Simulation summary

When PrAs [Fm-3m] is calculated with revPBE+D3, the cell volume per atom is 26.9 Å³ per atom. Experiment gives PrAs (Fm-3m) a volume of 26.96 Å³/atom (diffraction).
When TbPO4 [I41/amd] is calculated with PBE0, the cell volume per atom is 12.1 Å³ per atom. When it is measured, the volume is 12.19 Å³/atom (diffraction).
We ran revPBE+D3 on monoclinic nickel tungstate (remark: D3 may have made this false) and found that its cell volume per atom is 10.7 Å³ per atom. In experiments on NiWO4 (P2/c), the volume is 10.65 Å³/atom (diffraction).
When Bi3(TeO6)(BO3) [#173] is calculated with HSE06 hybrid DFT, the cell volume per atom is 14.2 Å³ per atom. As measured, Bi3(TeO6)(BO3) (P63) has a volume of 13.97 Å³/atom (293 K, diffraction).
We ran DFT-LDA on RbTbSe2 [#166] and found that its cell volume per atom is 28.6 Å³ per atom. In the lab, it shows a volume of 30.37 Å³/atom (153 K, diffraction).
When Nd3Te4 [#220] is calculated with r2SCAN-L, the cell volume per atom is 31.2 Å³ per atom. As measured, Nd3Te4 (I-43d) has a volume of 29.95 Å³/atom (diffraction).
We ran HSE06+D3 on Cs2CdSn3Se8 [#19] and found that its cell volume per atom is 31.9 Å³ per atom. Experimentally, Cs2CdSn3Se8 (P212121) has a volume of 33.44 Å³/atom (293 K, diffraction).
When europium monoxide [#225] is calculated with HSEsol, the cell volume per atom is 16.2 Å³ per atom. In the lab, it shows a volume of 17.01 Å³/atom (diffraction).